compound  space group  system  method  remark  average volume per atom [Å^3/atom]  experiment
rutile magnesium fluoride  P42/mnm  -  PET-OMat-S (machine-learned potential)  -  11.4  volume 10.88 Å³/atom (diffraction)
trigonal BiI3 (bismuth triiodide)  P-3  ε_biax = +1.2% in the (0001) plane  PBE+D3(BJ)  -  46.1  unstrained BiI3 (P-3): volume 41.94 Å³/atom (diffraction)
orthorhombic WRe3O12  Pmm2  -  rVV10  -  12.6  -
tetragonal Pb3ZrTi2O9  P4mm  -  GGA-PBEsol  -  13.1  -
monoclinic GaAl3O6  Cm  ε_biax = +2% in the (100) plane  PET-MAD-S 1.6 (machine-learned potential)  -  9.9  -
orthorhombic NbW2Ge6  C222  -  GGA-PBEsol  -  15.2  -
delta-molybdenum mononitride  P63mc  +3% axial strain in the [0001] direction  GGA-PBEsol  -  10.0  unstrained MoN (P63mc): volume 10.01 Å³/atom (diffraction)
MoP  P-6m2  +2.4% biaxial strain in the (0001) plane  GGA-PBEsol  -  14.6  unstrained MoP (P-6m2): volume 14.35 Å³/atom (diffraction)
cubic Sn3Si5  P-43m  under 2 GPa pressure  GGA-PBEsol  -  24.3  -
antiperovskite Ca3PbO  -  +1% axial strain in the [110] direction  MACE-MPA-0 (machine-learned potential)  -  23.8  unstrained Ca3PbO (Pm-3m): volume 22.77 Å³/atom (diffraction)
monoclinic Ti3NbB4  Pm  ε_biax = -1.2% in the (010) plane  MACE-MPA-0 (machine-learned potential)  -  10.6  -
cubic hafnium oxide  Fm-3m  -  GGA-PBEsol  -  10.7  volume 11.15 Å³/atom (diffraction)
α-quartz silica  P3121  -  GGA-PBE  -  13.4  volume 12.56 Å³/atom (diffraction)
ZrRu2  P63/mmc  -  GGA-PBEsol  -  16.0  volume 16.23 Å³/atom (diffraction)
orthorhombic Nb8C3N5  Amm2  -  MACE-MPA-0 (machine-learned potential)  -  11.2  -
hexagonal Nb5P6  P63/mcm  -  GGA-PBE  -  17.0  -
cubic Li2AgAl  Fm-3m  -  GGA-PBE  -  15.5  Li2AgAl (F-43m): volume 16.00 Å³/atom (diffraction)
tetragonal YInN2  P4/mmm  -  r2SCAN meta-GGA  -  13.8  -
beta-manganese dioxide  P42/mnm  -  GGA-PBEsol  not the ground state  9.2  volume 9.26 Å³/atom (diffraction)
greenockite (cadmium sulfide)  -  ε_biax = -2.4% in the (0001) plane  PET-MAD-S 1.6+D3(BJ) (machine-learned potential)  -  24.4  unstrained CdS (P63mc): volume 25.12 Å³/atom (diffraction)
orthorhombic NbTa5IrPt  Pmm2  -  r2SCAN meta-GGA  -  17.1  -
cubic Au2Sb  Fd-3m  -  GGA-PBEsol  -  20.2  -
orthorhombic GeSi3  Pmn21  ε_biax = +3% in the (010) plane  GGA-PBEsol  -  21.6  -
trigonal Ga4TeSe3  P3m1  -0.75% axial strain in the [1-100] direction  PET-OMAD-S+D3(BJ) (machine-learned potential)  -  24.0  -